At the AM05 level, the Sr-Mg-Ag compound Sr4MgAg (No. 123) (in the unit cell of Ca4MgAg) shows a density of electronic states g(E) within roughly 0.2 eV on either side of the Fermi level of 0.906 states/eV per atom.
According to GGA-PBEsol, Na3AgTe (P63/m) (remark: doubtful) has a density of electronic states g(E) within roughly 0.2 eV on either side of the Fermi level of 0.209 states/eV per atom.
At the optB88-vdW level, Sr2PtAl (R3m) (+2% uniaxial strain along [11-20]) shows a density of electronic states g(E) within roughly 0.2 eV on either side of the Fermi level of 0.810 states/eV per atom, a Fermi-surface average of v_F of 4.200 10⁵ m/s and an axial stress under uniaxial loading (tensile positive) of 0.486 GPa.
According to SCAN+rVV10, Al1 As2 Ga2 Sb5 (No. 160) has a density of electronic states g(E) within roughly 0.2 eV on either side of the Fermi level of 0.139 states/eV per atom.
According to vdW-DF3-opt2, Ag5Sn (C2) (-3% biaxial strain in the (100) plane, other dimensions held) has a density of electronic states g(E) within roughly 0.2 eV on either side of the Fermi level of 0.267 states/eV per atom.
At the MS-PBEl level, HfMoSi2C4 (P3m1) shows a density of electronic states g(E) within roughly 0.2 eV on either side of the Fermi level of 0.381 states/eV per atom.
According to DFT-LDA, the hafnium zinc nitride Hf2ZnN (No. 194) has a density of electronic states g(E) within roughly 0.2 eV on either side of the Fermi level of 0.406 states/eV per atom.
At the r2SCAN+rVV10 level, the yttrium aluminum germanide YAl2Ge2 (No. 164) shows a density of electronic states g(E) within roughly 0.2 eV on either side of the Fermi level of 0.296 states/eV per atom.
At the rev-vdW-DF2 level, the Zn-Ir-Ga compound ZnIr2Ga (No. 225) shows a density of electronic states g(E) within roughly 0.2 eV on either side of the Fermi level of 0.239 states/eV per atom and a Fermi-surface average of v_F of 9.878 10⁵ m/s.
According to GGA-PBEsol, the Ti-Cu-In compound TiCuIn (No. 186) (in the unit cell of HfCuIn) has a density of electronic states g(E) within roughly 0.2 eV on either side of the Fermi level of 0.485 states/eV per atom.
According to HSE, the yttrium gold nickel germanide YAuNiGe2 (No. 119) has a density of electronic states g(E) within roughly 0.2 eV on either side of the Fermi level of 0.297 states/eV per atom.
According to SCAN+rVV10, ThSi2-type YSi2 (+1.5% (110) biaxial strain) has a density of electronic states g(E) within roughly 0.2 eV on either side of the Fermi level of 0.351 states/eV per atom, an E_strain of 4.142 meV/atom and an avg. in-plane stress (+ = tension) of 2.683 GPa.
At the GGA-PBEsol level, the Ti-Cu-Al compound TiCu2Al (No. 225) (-0.8% (001) biaxial strain) shows a density of electronic states g(E) within roughly 0.2 eV on either side of the Fermi level of 0.420 states/eV per atom, a Fermi-surface average of v_F of 4.976 10⁵ m/s, an E_strain of 0.495 meV/atom and an avg. in-plane stress (+ = tension) of -0.903 GPa.
In experiments on ZrN (Fm-3m), the plasma energy is 7.66 eV (film, 295 K, Drude-Lorentz fit to published optical spectra) and the plasma energy is 7.35 eV (film, 295 K, Drude-Lorentz fit to published optical spectra). At the r²SCAN level, rock-salt ZrN (Fm-3m) (-2.4% uniaxial strain along [001]) shows a density of electronic states g(E) within roughly 0.2 eV on either side of the Fermi level of 0.317 states/eV per atom, a Fermi-surface average of v_F of 10.46 10⁵ m/s, a ħω_p (directional average) of 8.994 eV, a Drude plasma frequency for light polarized in the basal plane of 8.890 eV, an ω_p ∥ c of 9.198 eV and a ρ × λ (directional average) of 6.648 10⁻¹⁶ Ω m².
At the vdW-DF2 level, the Rh-Co-Ga compound Rh3CoGa2 (No. 164) shows a density of electronic states g(E) within roughly 0.2 eV on either side of the Fermi level of 0.898 states/eV per atom, a spin polarisation in the vicinity of the Fermi level of -67.56 % and a maximum local spin moment of 1.788 μB.
According to DFT-LDA, Ti3S5Se (Cm) has a density of electronic states g(E) within roughly 0.2 eV on either side of the Fermi level of 0.207 states/eV per atom.
According to AM05, As1 Fe1 Ga2 S3 (No. 8) (in the unit cell of Ga2AlAsS3) has a density of electronic states g(E) within roughly 0.2 eV on either side of the Fermi level of 0.585 states/eV per atom, a spin polarisation in the vicinity of the Fermi level of -36.87 % and a maximum local spin moment of 3.325 μB.
According to GGA-PBEsol, MgPt5 (Cmmm) (+1.5% uniaxial strain along [100], other dimensions held) has a density of electronic states g(E) within roughly 0.2 eV on either side of the Fermi level of 0.803 states/eV per atom, an E_strain of 3.336 meV/atom and an axial stress under uniaxial loading (tensile positive) of 4.705 GPa.
According to HISS+SOC, the mercury tin selenide HgSnSe (No. 67) has a density of electronic states g(E) within roughly 0.2 eV on either side of the Fermi level of 0.093 states/eV per atom.
According to DFT-LDA, the barium antimonide Ba2Sb (No. 225) (in the unit cell of Ba2As) has a density of electronic states g(E) within roughly 0.2 eV on either side of the Fermi level of 0.936 states/eV per atom and a Fermi-surface average of v_F of 3.087 10⁵ m/s.
At the r²SCAN level, ordered Sn0.5Ge0.5 (No. 53) (+2% [010] uniaxial strain) shows a density of electronic states g(E) within roughly 0.2 eV on either side of the Fermi level of 0.075 states/eV per atom, an E_strain of 3.015 meV/atom and an axial stress under uniaxial loading (tensile positive) of 1.645 GPa.
At the r²SCAN level, Ti6GaAs2 (P-62m) shows a density of electronic states g(E) within roughly 0.2 eV on either side of the Fermi level of 0.399 states/eV per atom.
According to HISS, C2 Ge3 Pb1 Si4 (No. 44) has a density of electronic states g(E) within roughly 0.2 eV on either side of the Fermi level of 0.100 states/eV per atom.
At the r2SCAN+D3(BJ) level, As1 Nb1 P2 Ta2 (No. 38) shows a density of electronic states g(E) within roughly 0.2 eV on either side of the Fermi level of 0.158 states/eV per atom.
According to AM05, the Mo-W compound Mo4W5 (No. 164) (under +4.5% shear between [1-100] and [0001]) has a density of electronic states g(E) within roughly 0.2 eV on either side of the Fermi level of 0.520 states/eV per atom and a shearing stress of 7.300 GPa.
According to HSE12s, the La-Li-Zn-Al compound LaLiZn2Al (No. 44) (in the unit cell of LaPdZn2Al) has a density of electronic states g(E) within roughly 0.2 eV on either side of the Fermi level of 0.746 states/eV per atom.
According to DFT-LDA, the Ta-W-Nb compound Ta2WNb (No. 216) has a density of electronic states g(E) within roughly 0.2 eV on either side of the Fermi level of 0.983 states/eV per atom and a Fermi-surface average of v_F of 6.561 10⁵ m/s.
According to PBEsol+SOC, HfAu2In (Fm-3m) has a density of electronic states g(E) within roughly 0.2 eV on either side of the Fermi level of 0.327 states/eV per atom.
According to optB88-vdW, Au3GaBi2 (I4/mmm) (on the lattice of Au3SnBi2) (remark: doubtful) has a density of electronic states g(E) within roughly 0.2 eV on either side of the Fermi level of 0.450 states/eV per atom.
According to GGA-PBEsol, MgAuZn2Se4 (I-42m) (+2.4% biaxial strain in the (001) plane) has a density of electronic states g(E) within roughly 0.2 eV on either side of the Fermi level of 0.651 states/eV per atom, an E_strain of 3.758 meV/atom and an avg. in-plane stress (+ = tension) of 0.976 GPa.
According to r²SCAN, LaPt2Al3 (P6/mmm) has a density of electronic states g(E) within roughly 0.2 eV on either side of the Fermi level of 0.504 states/eV per atom, a ħω_p (directional average) of 5.733 eV, a Drude plasma frequency for light polarized in the basal plane of 5.625 eV, an ω_p ∥ c of 5.942 eV, a ρ × λ (directional average) of 11.67 10⁻¹⁶ Ω m² and a resistivity–mean free path product in the basal plane of 11.12 10⁻¹⁶ Ω m².
According to HSE, the Mg-Zn-In compound Mg4Zn2In (No. 166) (remark: doubtful: the k-mesh, or the interpolation on it, may be too coarse) has a density of electronic states g(E) within roughly 0.2 eV on either side of the Fermi level of 0.334 states/eV per atom.